Crystal & Symmetry & Case & Theory & Remark & Result & experimental value \\
\hline
NiMn$_{7}$ & #47 & - & BEEF-vdW & doubtful & density of states N(E) averaged over approximately E$_{F}$ ± 0.2 eV 1.408 states/eV per atom; spin polarization near the Fermi level 10.80 %; maximum site-projected spin moment 0.763 μB & - \\
Zn$_{3}$SrBa$_{3}$Br$_{14}$ & #157 & - & r²SCAN & - & calculated minimum vertical band gap 3.488 eV & - \\
PtMn$_{2}$Cr & #225 & - & PET-OMat-S (machine-learned potential) & - & minimum optical phonon frequency ω$_{min}$ at the Γ point (imaginary modes negative) 152.6 1/cm & - \\
ZrAl$_{2}$BaO$_{6}$ & #14 & -2.4% (001) biaxial strain & HSE06@PBE & - & calculated band gap 5.70 eV & - \\
ZnRu$_{3}$Nb$_{8}$ & #123 & - & BEEF-vdW & - & cell volume per atom 16.8 Å³/atom & - \\
AgH$_{4}$C$_{2}$N$_{3}$Se$_{2}$ & #14 & - & SevenNet-0+D3(BJ) (machine-learned potential) & - & cell volume per atom 13.3 Å³/atom & - \\
Ru$_{3}$Si & #225 & - & HSE & - & calculated band gap 0.00 eV & - \\
L10 IrV & - & - & GGA-PBEsol & - & density of states N(E) averaged over approximately E$_{F}$ ± 0.2 eV 1.078 states/eV per atom; Fermi velocity averaged over the Fermi surface 4.486 10⁵ m/s; G$_{Hill}$ 134.1 GPa; Young's modulus (Voigt–Reuss–Hill average) 350.4 GPa; C$_{11}$ 541.0 GPa; C$_{12}$ 127.4 GPa & - \\
C4H12Br6O4Ta2 & P-1 & at 0.5 GPa & HSE06+D3(BJ) & without LO-TO splitting & highest Γ-point phonon frequency 3202 1/cm & - \\
AgNi$_{4}$Pd & #216 & fixed PdCu$_{4}$Ag cell & r²SCAN & doubtful & magnetic moment per atom 0.45 μ_B/atom & - \\
alpha-AlAgO$_{2}$ & - & [1$\bar{1}$00] axis strained uniaxially by -1.6% & GGA-PBEsol & - & cell volume per atom 10.9 Å³/atom & unstrained AlAgO2 (P63/mmc): volume 11.09 Å³/atom (diffraction) \\
Ni$_{7}$Mn$_{3}$ & #12 & - & GGA-PBEsol & not the ground state & density of states N(E) averaged over approximately E$_{F}$ ± 0.2 eV 1.186 states/eV per atom; spin polarization near the Fermi level 19.92 %; maximum site-projected spin moment 3.103 μB & - \\
Ni2In-type Co$_{2}$Ge & - & - & DFT-LDA & - & density of states N(E) averaged over approximately E$_{F}$ ± 0.2 eV 1.088 states/eV per atom & - \\
C$_{16}$H$_{12}$N$_{2}$O$_{8}$PtS$_{4}$ & #2 & - & DFT-LDA & doubtful & orientationally averaged effective hole mass (harmonic average) 8.842 m0 & - \\
Ni$_{2}$SiO$_{4}$ & #227 & - & r²SCAN+rVV10 & - & magnetic moment per atom 0.57 μ_B/atom & - \\
Ti2V2C3 & C2/m & -2.25% biaxial strain in the (001) plane & GFN1-xTB (tight binding) & - & strain-induced change in total energy 12.42 meV/atom; direction-averaged in-plane stress σ$_{ip}$ (positive for tension) -9.457 GPa & - \\